Computed values

Crystal & Symmetry & Functional & Modulus of elasticity in shear (isotropic) [GPa] & Orientation-averaged Young's modulus [GPa] & Poisson's ratio of a randomly oriented polycrystal & Elastic stiffness constant C$_{11}$ [GPa] & Elastic stiffness constant C$_{12}$ [GPa] & Elastic stiffness constant C$_{13}$ [GPa] & experiment \\
\hline
cubic CeB$_6$ (cerium hexaboride) & Pm$\bar{3}$m & BEEF-vdW & 126 & 301 & 0.197 & 469 & 14.1 & 14.1 & C11 472 GPa (experiment of Nakamura et al. 1994), C12 16 GPa (single crystal, 200 K, ultrasonic) \\
rock-salt lead telluride & Fm$\bar{3}$m & HSE06+D3 & 30.4 & 75.3 & 0.239 & 142 & 1.1 & 1.1 & shear modulus 23.1 GPa, Young's modulus 54.1 GPa (300 K, from measured sound speeds, ultrasonic pulse-echo), Poisson's ratio 0.26, C11 105.3 GPa (single crystal, 300 K), C12 7.64 GPa (single crystal, 303.2 K) \\
tongbaite (chrome carbide) & - & r²SCAN+D3 & 172 & 418 & 0.215 & 361 & 150 & 156 & shear modulus 182 GPa (polycrystal, ultrasonic interferometry), Young's modulus 373 GPa (orthorhombic, ceramic), Poisson's ratio 0.22 (orthorhombic) \\
CdSiP2 & I-42d & optB86b-vdW & 38.8 & 100 & 0.289 & 118 & 57.6 & 63.7 & - \\
orthorhombic Al$_2$SiO$_4$(OH)$_2$ & Pnma & MS2 & 110 & 270 & 0.223 & 350 & 85.3 & 121 & - \\
tetragonal CeRhIn$_5$ & P4/mmm & optB88-vdW & 38.7 & 97.9 & 0.263 & 125 & 34.5 & 46.4 & C11 146.7 GPa (tetragonal HoCoGa5 type, single crystal, 300 K, resonant ultrasound spectroscopy), C12 45.8 GPa (tetragonal HoCoGa5 type, single crystal, 300 K, resonant ultrasound spectroscopy), C13 54 GPa (tetragonal HoCoGa5 type, single crystal, 300 K, resonant ultrasound spectroscopy) \\
α-titanium aluminum carbide 312 & - & OFR2 & 135 & 320 & 0.182 & 374 & 80.1 & 73.5 & shear modulus 124 GPa (295 K, pulse-echo ultrasound), Young's modulus 301 GPa (polycrystal, coarse-grained), Poisson's ratio 0.2 (295 K, pulse-echo ultrasound) \\
wolframite-type indium niobate & - & LAK & 63.2 & 169 & 0.339 & 267 & 146 & 154 & - \\
cesium silver bismuth chloride double perovskite & Fm$\bar{3}$m & GGA-PBEsol & 10.0 & 27.1 & 0.350 & 48.5 & 20.8 & 20.8 & C11 42.8 GPa (single crystal, 293 K, Brillouin light scattering), C12 21.2 GPa (single crystal, 293 K, Brillouin light scattering) \\
monoclinic Ca$_4$GdO(BO$_3$)$_3$ (GdCOB) & Cm & GGA-PBE & 41.8 & 110 & 0.311 & 158 & 61.2 & 73.0 & - \\
monoclinic copper germanium sulfide & - & rVV10 & 31.3 & 81.8 & 0.308 & 125 & 48.9 & 41.6 & - \\
cubic europium(II) fluoride & - & HSE06+D3 & 33.2 & 86.9 & 0.307 & 124 & 50.4 & 50.4 & shear modulus 30.79 GPa (fluorite, single crystal, 300 K, Hill average of single-crystal constants, ultrasonic pulse), Poisson's ratio 0.294 (fluorite, 300 K, Hill average, ultrasonic pulse), C11 121.6 GPa (fluorite, single crystal, 77 K, ultrasonic), C12 50.1 GPa (fluorite, single crystal, 77 K, ultrasonic) \\